Task: estimate the r²SCAN+rVV10 result for TbBiCl6 [No. 5].
Answer: ΔEf -1.94 eV/atom

Task: estimate the r²SCANh result for Zn17RhW18N36 [No. 12] (remark: the magnetic order is undecided).
Answer: net spin moment 0.01 μB per atom

Task: estimate the r²SCAN result for a (0001)-oriented ilmenite-type CuVO3 surface [No. 148].
Answer: ΔE_H* (anion site) -0.16 eV

Task: estimate the r²SCAN result for the (210) surface of ZrAl2 (zirconium dialuminide) [No. 227].
Answer: work function φ 3.98 eV

Task: estimate the r²SCAN+rVV10 result for Y2ReAl3 [P63/mmc].
Answer: ΔEf -0.50 eV/atom

Q: What does r²SCAN give for a (120)-oriented orthorhombic perovskite calcium titanate surface?
A: The surface energy is 1.26 J/m².

Task: estimate the r²SCAN result for Y16CrSe15S16 [Cm].
Answer: B0 63 GPa

Q: What does r²SCAN+rVV10 give for PrAgAsP [No. 62]?
A: The shear modulus is 52 GPa and the modulus of elasticity is 131 GPa.

Q: What does r²SCAN give for Hf4NbC5 [No. 166]?
A: The density is 11.78 g/cm³, the formation energy with respect to competing phases is 7 meV per atom, the cohesive energy is 8.00 eV/atom and the N(EF) is 0.21 per eV per atom.

Q: What does r²SCAN+D4 give for TiGeTe4 [No. 36]?
A: The B0 is 27 GPa.

Q: What does r²SCAN+rVV10 give for Cs8MnAu8I15Br8 [No. 1]?
A: The density is 5.67 g/cm³, the formation energy with respect to competing phases is 59 meV per atom, the cohesive energy is 2.75 eV/atom and the N(EF) is 0.12 per eV per atom.

Task: estimate the an estimate of Ce³⁺'s light (r²SCAN+U ΔSCF and a learned potential's force constants, scaled to measurement) result for Sr2Ga2O5 [Pbca].
Answer: est. Ce(III) 5d-to-4f transition energy in emission 2.76 eV

Q: What does r²SCAN give for trirutile iron tellurate?
A: The elongation of the Wulff shape is 1.37, the flatness of the minimum-surface-energy crystal shape is 1, the Wulff-shape surface energy Σγ_hkl A_hkl/ΣA_hkl is 1.15 J/m², the formation energy of a 5-nanometer particle is -1.326 eV/atom, the sphericity (Wulff construction) is 0.93 and the A({001})/A_total from the Wulff construction is 3.3 %.

Task: estimate the r²SCAN+rVV10 result for a (11-20)-oriented Bi3In3Se8 surface [No. 166].
Answer: work function φ 4.46 eV

Q: What does r²SCAN give for the (01-12) surface of Cs2BaP2O6 [R-3m]?
A: The surface energy is 0.47 J/m².

Task: estimate the HSE result for BaAu2SnSe4 [No. 23].
Answer: theoretical lowest direct bandgap 1.74 eV, theoretical band gap in the presence of spin-orbit coupling 1.58 eV, density 6.63 g/cm³ and formation energy with respect to competing phases 11 meV per atom

Task: estimate the GGA-PBEsol result for a (001)-oriented Zr2ZnN surface [No. 63].
Answer: surface energy 1.77 J/m²

Task: estimate the r²SCAN result for InSiSe3 [R-3].
Answer: shear modulus 14 GPa and modulus of elasticity 35 GPa

Task: estimate the r²SCAN+U result for SrCa3V4O12 [No. 6].
Answer: maximum magnetic moment on an individual atom 0.75 μ_B, Js 0.00 T and lowest energy among non-FM spin configurations, referenced to FM -35 meV per magnetic atom

Task: estimate the r²SCAN+rVV10 result for La5GeTe4 [No. 87].
Answer: elongation of the Wulff shape 1, flatness of the minimum-surface-energy crystal shape 1.024, Wulff area fraction of the main facet family 50 %, Wulff-shape surface energy Σγ_hkl A_hkl/ΣA_hkl 0.66 J/m², formation energy of a 5-nanometer particle -1.538 eV/atom and sphericity (Wulff construction) 0.84

Q: What does r²SCAN+rVV10 give for Ca8Mn15SnSb16 [No. 8]?
A: The volume per atom is 26.3 Å^3/atom.

Task: estimate the r²SCAN result for Sr16Al24AsO48Se3 [F-43m].
Answer: volume per atom 17.6 Å^3/atom

Task: estimate the r²SCAN+rVV10 result for TlLaTe2 [R-3m].
Answer: net spin moment 0.00 μB per atom

Q: What does r²SCAN give for Gd2Hf2O7 (gadolinium hafnate) [No. 227]?
A: The shear modulus is 101 GPa and the modulus of elasticity is 257 GPa.